Calculated properties

Crystal; Symmetry; Case; Method; Remark; Result; observed
MgCdZnS3; P3m1; -; DFT-PBE; -; static k value 8.9; -
monoclinic MnCoTe2S2; Pm; +1.2% equibiaxial strain in (001); DFT-PBE; doubtful; "cell length a 5.127 Å; b-axis lattice constant 3.717 Å; c lattice constant 6.004 Å; density ρ 6.288 g/cm^3; nearest-neighbor distance averaged over all atoms 2.387 Å; minimum distance from S to its nearest neighbors 2.284 Å"; -
trigonal InBN2; P3m1; -; GW (G₀W₀@PBE); -; theoretical electronic band gap 1.58 eV; -
WSSe; -; sheet, +1% biaxial strain in its plane; GFN1-xTB (tight binding); -; effective mass of electrons 0.41 m_e; -
Sr2MgReO6; Fm-3m; -; DFT-PBE; -; volume per atom 12.6 Å^3/atom; Sr2MgReO6 (I4/mmm): volume = 12.30 Å³/atom (diffraction)
trigonal NbZr2O6; P-3m1; -; DFT-PBE; -; volume per atom 10.9 Å^3/atom; -
monoclinic WCS; C2/m; P = 2.5 GPa; DFT-r2SCAN; -; theoretical electronic band gap 0.00 eV; -
TaWSSe3; P3m1; -; revPBE; doubtful: it includes the strain energy of another functional's geometry; ΔHf -0.64 eV/atom; -
rhombohedral SnSi13; R3; keeping the GeSi13 lattice; DFT-r2SCAN; -; bulk modulus B 105 GPa; -
monoclinic Al5BP6; Cm; keeping the Ga5BP6 lattice; DFT-PBEsol; -; static k value 10.9; -
ilmenite-type MgGeO3; R-3; at 2.5 GPa; DFT-PBE; -; theoretical electronic band gap 4.21 eV; MgGeO3 (Pbca) at ambient pressure: optical gap = 5.68 eV (polycrystal, 295 K, diffuse reflectance)
hexagonal Ba2Hf2P3Cl3; P-6m2; -3% equibiaxial strain in (0001); DFT-PBEsol; -; out-of-plane strain normal to (0001) 1.273 %; -